Simulation summary

Task: estimate the mTASK result for InP (based on the r²SCAN-rVV10 crystal structure).
Answer: computed Eg 2.21 eV
Measurements on it find a band gap of 1.3 eV (p-type).

Q: What does HSE06+D3 give for ottemannite Sn2S3?
A: The computed Eg is 1.06 eV.
Measurements on Sn2S3 (Pnma) find a band gap of 1.14 eV (powder, optical measurement).

Task: estimate the HSE06 result for defect chalcopyrite ZnGa2S4 [I-4] (with r2SCAN cell and atomic positions).
Answer: computed Eg 3.55 eV

Q: What does G0W0 from HSE06 give for Hg3AsS4Cl [P63mc] (with r2SCAN cell and atomic positions)?
A: The computed Eg is 2.85 eV.
Experiment gives Hg3AsS4Cl (P63mc) an optical gap of 2.41 eV (taken as an indirect gap, at room temperature, from a Tauc plot of absorption, on a single crystal).

Task: estimate the r2SCAN0 result for BiTeCl [P63mc] (based on the r²SCAN-rVV10 crystal structure).
Answer: computed Eg 2.60 eV
When it is measured, the band gap is 0.7 eV (polar hexagonal layered, optical spectroscopy).

Q: What does G0W0 from r2SCAN, plus r2SCAN's shift by spin-orbit coupling give for NaH3Se2O6 [P21/c] (with r2SCAN cell and atomic positions)?
A: The computed Eg is 7.34 eV.
Experimentally, NaH3Se2O6 (P21/c) has an optical gap of 4.9 eV (single crystal, 298 K, approximate value, optical absorption edge).

Task: estimate the r2SCANh result for orthorhombic LaFeO3 [Pnma] (r2SCAN+U relaxed structure).
Answer: computed Eg 3.12 eV

Task: estimate the G0W0 from r2SCAN, plus r2SCAN's shift by spin-orbit coupling result for Cd4As2I3 [Pa-3] (based on the r²SCAN-rVV10 crystal structure).
Answer: computed Eg 2.31 eV

Task: estimate the GLLB-SC result for melilite-type Sr2MgSi2O7 (with r2SCAN cell and atomic positions).
Answer: computed Eg 8.55 eV
As measured, it has an optical gap of 7.29 eV (powder, 10 K, host exciton peak in synchrotron VUV excitation spectrum).

Task: estimate the rVV10 result for Cs2HgSn3S8 [P212121].
Answer: computed Eg 1.24 eV
As measured, Cs2HgSn3S8 (P212121) has a band gap of 2.72 eV (orthorhombic).

Q: What does B3LYP give for α-Li2O (with r2SCAN cell and atomic positions)?
A: The computed Eg is 7.23 eV.
Experimentally, Li2O (Fm-3m) has a band gap of 8.0 eV (single crystal).

Task: estimate the G0W0 from r2SCAN, plus r2SCAN's shift by spin-orbit coupling result for CdMoTeO6 [P-421m] (based on the r²SCAN-rVV10 crystal structure).
Answer: computed Eg 4.95 eV
In the lab, it shows a band gap of 3.59 eV (tetragonal).

Q: What does LAK give for altaite (PbTe) (based on the r²SCAN-rVV10 crystal structure)?
A: The computed Eg is 1.23 eV.
Measurements on it find a band gap of 0.3 eV (298 K).

Task: estimate the HSEsol result for IrS2 [Pnma].
Answer: computed Eg 1.35 eV
In the lab, it shows an optical gap of 0.9 eV (298 K).

Task: estimate the PBEsol result for Bi6Cu3S10I [Pnma].
Answer: computed Eg 0.53 eV

Q: What does HSE06 give for Gd2O3 [Ia-3]?
A: The computed Eg is 5.16 eV.
Measurements on it find a band gap of 5.6 eV.

Q: What does HSE06 give for CsSmGeSe4 [P212121] (based on the r²SCAN-rVV10 crystal structure) (remark: 4f levels left out)?
A: The computed Eg is 2.56 eV.
When it is measured, the band gap is 2.2 eV (orthorhombic).

Task: estimate the G0W0 from HSE06 result for Na3MoO4Cl [P4/nmm] (with r2SCAN cell and atomic positions).
Answer: computed Eg 7.86 eV

Task: estimate the optB88-vdW result for Cr2N [P-31m].
Answer: computed Eg 0.00 eV
Measurements on it find a band gap of 0 eV (metallic, no gap).

Q: What does r2SCANh give for pyrophanite (MnTiO3) [R-3]?
A: The computed Eg is 3.09 eV.

Q: What does BLYP give for pyrope (Mg3Al2Si3O12)?
A: The computed Eg is 5.02 eV.
In the lab, it shows a band gap of 8.7 eV (pyrope, 300 K, normal-incidence specular reflectance).

Task: estimate the vdW-DF3-opt2 result for wurtzite CuH.
Answer: computed Eg 0.55 eV

Q: What does G0W0 from PBE give for CsBi3Se5 [Pnma] (based on the r²SCAN-rVV10 crystal structure)?
A: The computed Eg is 1.53 eV.

Task: estimate the G0W0 from PBE result for vacancy-ordered double perovskite Rb2TeBr6 [Fm-3m] (based on the r²SCAN-rVV10 crystal structure).
Answer: computed Eg 3.13 eV
As measured, Rb2TeBr6 (Fm-3m) has an optical gap of 2.0 eV (300 K, diffuse reflectance).

Task: estimate the HSEsol result for zincochromite (ZnCr2O4).
Answer: computed Eg 4.47 eV

Q: What does HSE06 give for Na2ZnGe2Se6 [I4/mcm] (based on the r²SCAN-rVV10 crystal structure)?
A: The computed Eg is 2.24 eV.
As measured, Na2ZnGe2Se6 (tetragonal) has a band gap of 2.36 eV.

Q: What does RPBE give for garnet-type Co3Al2Si3O12?
A: The computed Eg is 1.19 eV.

Task: estimate the PBE0 result for tetragonal TlS [I4/mcm].
Answer: computed Eg 2.17 eV
As measured, it has a band gap of 1.1 eV (single crystal).

Q: What does DD-r2SCANH with spin-orbit coupling give for K2AgIn3Se6 [C2/c] (based on the r²SCAN-rVV10 crystal structure)?
A: The computed Eg is 2.57 eV.

Q: What does r2SCANh give for AlBr3 [P21/c]?
A: The computed Eg is 5.43 eV.

Q: What does PBE0 give for CaB4O7 [P21/c]?
A: The computed Eg is 8.26 eV.

Task: estimate the HSE06 result for orthorhombic ZnSiN2 [Pna21].
Answer: computed Eg 4.82 eV